{"compound": "GaInY2N4 (gallium indium yttrium nitride)", "space_group": "P2/m, #10", "method": "AM05", "theoretical bandgap [eV]": 1.56}
{"compound": "InB2AlP4", "space_group": "Amm2, #38", "system": "uniaxial [001] strain of +1%", "method": "HSE06@PBE", "remark": "doubtful: the step to a band edge, which was taken from another method's bands, may not hold here", "theoretical bandgap [eV]": 0.97}
{"compound": "Hf3Si3N8", "space_group": "R3, #146", "system": "uniaxial [0001] strain of +1.5%", "method": "HSE06@PBE", "theoretical bandgap [eV]": 4.01}
{"compound": "cubic perovskite lead hafnium oxide", "system": "at p = 2 GPa", "measured": "PbHfO3 (perovskite, Pbam) at ambient pressure: band gap 3.4 eV (optical measurement)", "method": "PBE", "theoretical bandgap [eV]": 2.45}
{"compound": "intermetallic Ag2CuPb", "space_group": "Pmn21, #31", "method": "PBEsol", "theoretical bandgap [eV]": 0.00}
{"compound": "orthorhombic MgSiN2", "space_group": "Pna21", "measured": "band gap 5.6 eV (wurtzite-type superstructure, orthorhombic, powder, X-ray absorption and emission spectroscopy)", "method": "r2SCAN", "theoretical bandgap [eV]": 4.76}
{"compound": "ZrAlMo4N6", "space_group": "P-3m1", "method": "r2SCAN+rVV10", "theoretical bandgap [eV]": 0.00}
{"compound": "InAl3O6 (indium aluminum oxide)", "space_group": "Cm, #8", "method": "SCAN", "theoretical bandgap [eV]": 3.67}